When the (010) surface of Cd2Zn3S5 (space group Cm) (7.8 Å film) is calculated with HISS, the calculated smallest direct gap is 3.609 eV.
When ScInZnSe3(100) (space group P21/m) (film 14.6 angstroms in thickness) is calculated with HSE, the calculated smallest direct gap is 2.153 eV.
When CaLaCuTe3(010) (space group P21/m) (film 8.6 angstroms in thickness) is calculated with GGA-PBEsol, the calculated smallest direct gap is 1.238 eV.
We ran HISS on CsRbPdSe2 (space group Imm2) and found that its calculated smallest direct gap is 2.886 eV.
When a (11-20) slab of NaSe (sodium diselenide) (space group P63/mmc) (film 9.3 angstroms in thickness) is calculated with r²SCAN, the calculated smallest direct gap is 1.093 eV.
We ran GGA-PBEsol on Zn2GaNO2(100) (space group Cmc21) (film 4.8 angstroms in thickness) and found that its calculated smallest direct gap is 1.703 eV.
We ran r²SCAN on the (11-20) surface of LaCu2InO4 (space group P-3m1) (7.2 Å film) and found that its calculated smallest direct gap is 0.978 eV.
We ran GGA-PBEsol on Hg5SeTe4(010) (space group Cm) (film 4.6 angstroms in thickness) and found that its calculated smallest direct gap is 1.252 eV.
We ran HSE on a (100) slab of LuScO3 (lutetium scandate) (space group Pnma) (film 8.4 angstroms in thickness) and found that its calculated smallest direct gap is 4.446 eV.
When the (010) surface of Cd2HgS2Se (space group Imm2) (4.2 Å film) is calculated with r2SCAN+D3(BJ), the calculated smallest direct gap is 1.885 eV.
When PbGeTeO6(11-20) (space group P312) (film 7.7 angstroms in thickness) is calculated with HSE, the calculated smallest direct gap is 3.984 eV.
We ran HSE on the (110) surface of NbN (space group I41md) (6.1 Å film) and found that its calculated smallest direct gap is 0.660 eV.
When Sb4S2SeTe3 (space group Cm) is calculated with HSE06+D3(BJ), the calculated smallest direct gap is 0.764 eV and the hole mass (harmonic mean over directions) is 0.612 m_e.
When a (110) slab of Cs2TiF6 (cesium hexafluorotitanate) (space group Fm-3m) (film 6.4 angstroms in thickness) is calculated with HISS+SOC, the calculated smallest direct gap is 8.398 eV.
When FrNa2P(100) (space group Pmmn) (film 9.9 angstroms in thickness) is calculated with SCAN+rVV10, the calculated smallest direct gap is 0.498 eV.
When a two-dimensional (2D) nanosheet of HfSSe (space group Cm) (1 monolayer) is calculated with HSE06+D3, the calculated smallest direct gap is 1.641 eV.
We ran GGA-PBEsol on a (001) film of NaSbS2 (about 11 Å thick) and found that its calculated smallest direct gap is 0.379 eV.
We ran HISS on the (001) surface of K2ZnF4 (space group I4/mmm) (13.0 Å film) and found that its calculated smallest direct gap is 8.376 eV.
In experiments on bulk HfSe2 (1T, P-3m1), the smallest direct gap is 2.02 eV (reflectivity). We ran SCAN+rVV10 on a two-dimensional (2D) nanosheet of HfSe2 (hafnium diselenide) (space group R-3m) (1 monolayer) and found that its calculated smallest direct gap is 1.758 eV.
We ran HSE06+D3 on a two-dimensional (2D) nanosheet of InSbS3 (space group C2/m) (2L) and found that its calculated smallest direct gap is 2.079 eV and its hole mass (harmonic mean over directions) is 0.720 m_e.
We ran r2SCAN+D3(BJ)-ATM on Li4OBr2(100) (space group I4/mmm) (film 5.8 angstroms in thickness) and found that its calculated smallest direct gap is 4.442 eV.
We ran LDA on SnSi2Ge3(110) (space group C2/m) (7.9-Å-thick slab passivated with hydrogen) and found that its calculated smallest direct gap is 1.178 eV.
When In2GaP2Sb(010) (space group Cm) (film 6.3 angstroms in thickness) is calculated with HSE, the calculated smallest direct gap is 1.374 eV.
When the (0001) surface of hexagonal K3Bi (space group P63/mmc) (10.9 Å film) is calculated with GGA-PBEsol, the calculated smallest direct gap is 0.345 eV.